First-principles data

With DFT (PBEsol), we obtain for ytterbium (Yb) (Fm$\bar{3}$m, #225) (remark: doubtful) an average volume per atom of 37 Å³/atom. Experimentally, it has a volume of 41.28 Å³/atom (diffraction).
Calculations on monoclinic TaMo2ReS8 (No. 10) with rev-vdW-DF2 yield an average volume per atom of 18 Å³/atom.
With r2SCAN meta-GGA, we obtain for Ag$_3$Sb (Pmm2, #25) (+0.5% (001) biaxial strain) an average volume per atom of 20 Å³/atom. As measured, unstrained Ag3Sb (Pmm2) has a volume of 18.93 Å³/atom (diffraction).
With DFT (PBEsol), we obtain for MoSnS$_4$ (Cmmm, #65) an average volume per atom of 21 Å³/atom.
Calculations on PrMnPb2 (P-62m) with DFT (PBE) yield an average volume per atom of 28 Å³/atom.
Calculations on Sc$_5$BN$_6$ (R32, #155) with DFT (PBEsol) yield an average volume per atom of 12 Å³/atom.
Calculations on Mg$_2$ZnO$_3$ (P3m1, #156) with PET-OMat-S (machine-learned potential) yield an average volume per atom of 12 Å³/atom.
With PBE+D3(BJ), we obtain for Hf$_2$S$_3$Se (P3m1, #156) (remark: doubtful) an average volume per atom of 23 Å³/atom.
Calculations on Ge$_2$BiSbTeSe$_4$ (Cm, #8) (-2.4% (100) biaxial strain) with DFT (PBEsol) yield an average volume per atom of 26 Å³/atom.
Calculations on SnGeSi$_{14}$ (P$\bar{4}$2m, #111) (under uniaxial strain of -4.5% in the [100] direction) with PET-MAD-S 1.6 (machine-learned potential) yield an average volume per atom of 21 Å³/atom.
With PBE+D3(BJ), we obtain for NbMo$_3$S$_8$ (P$\bar{6}$m2, #187) an average volume per atom of 18 Å³/atom.
Calculations on hexagonal close-packed yttrium (6 GPa) with PET-MAD-S 1.6 (machine-learned potential) yield an average volume per atom of 29 Å³/atom. In the lab, Y (P63/mmc) at ambient pressure shows a volume of 33.79 Å³/atom (diffraction).
Calculations on AlGaN$_2$ (P4/mmm, #123) with DFT (PBEsol) yield an average volume per atom of 9 Å³/atom.
With PET-OMat-S+D3(BJ) (machine-learned potential), we obtain for NaLiMg2F6 (Amm2) (at 2.5 GPa) an average volume per atom of 10 Å³/atom.
With DFT (PBE), we obtain for GeFe$_2$O$_4$ (Fd$\bar{3}$m, #227) (under uniaxial strain of +1.6% in the [111] direction) an average volume per atom of 11 Å³/atom. Experimentally, unstrained GeFe2O4 (Fd-3m) has a volume of 10.63 Å³/atom (diffraction).
With BLYP, we obtain for CuAsF$_4$ (Cmmm, #65) (8 GPa) an average volume per atom of 13 Å³/atom.
Calculations on Ni$_2$CuSn (P3m1, #156) with r2SCAN meta-GGA yield an average volume per atom of 13 Å³/atom. In experiments on Ni2CuSn (Fm-3m), the volume is 13.05 Å³/atom (diffraction).
With WC, we obtain for HfWO$_4$ (Pmn2$_1$, #31) an average volume per atom of 12 Å³/atom.
Calculations on Sn$_2$SO$_5$ (C2/m, #12) with SCAN yield an average volume per atom of 14 Å³/atom.
Calculations on antifluorite dilithium oxide (+2.4% (001) biaxial strain) with r²SCAN+D3(BJ) yield an average volume per atom of 8 Å³/atom. As measured, unstrained Li2O (Fm-3m) has a volume of 8.18 Å³/atom (diffraction).
With TPSS, we obtain for AcN (P63mc) (-0.75% biaxial strain in the (0001) plane) an average volume per atom of 25 Å³/atom.
Calculations on Li3N (P6/mmm) (-3% biaxial strain in the (10-10) plane) with PET-MAD-S 1.6 (machine-learned potential) yield an average volume per atom of 10 Å³/atom. As measured, unstrained Li3N (P6/mmm) has a volume of 11.36 Å³/atom (diffraction).
Calculations on MgGeZnO$_3$ (P3m1, #156) with DFT (PBE) yield an average volume per atom of 14 Å³/atom.
Calculations on Ge$_2$SSe (C2/m, #12) with PW91 yield an average volume per atom of 22 Å³/atom.
Calculations on Li2GaAlO4 (C2221) (-2% biaxial strain in the (001) plane) with DFT (PBE) yield an average volume per atom of 11 Å³/atom.
With DFT (PBE), we obtain for Ti4N4SO (Cm) an average volume per atom of 17 Å³/atom.
Calculations on BiSbS$_3$ (R3m, #160) with PBE+D3(BJ) yield an average volume per atom of 24 Å³/atom.
Calculations on Sr$_2$SnTiO$_6$ (P4/mmm, #123) with DFT (PBEsol) yield an average volume per atom of 13 Å³/atom.
With r2SCAN meta-GGA, we obtain for ScInAlN3 (P3m1) (-0.75% uniaxial strain along [11-20]) an average volume per atom of 11 Å³/atom.
Calculations on HfTa5C6 (P-3m1) with PET-OMat-S (machine-learned potential) yield an average volume per atom of 11 Å³/atom.
Calculations on In$_3$NAsSb (P3m1, #156) (+1.6% (0001) biaxial strain) with PET-MAD-S 1.6 (machine-learned potential) yield an average volume per atom of 26 Å³/atom.
With DFT (PBE), we obtain for Ni$_2$H (R$\bar{3}$m, #166) (under uniaxial strain of +1% in the [0001] direction) an average volume per atom of 8 Å³/atom.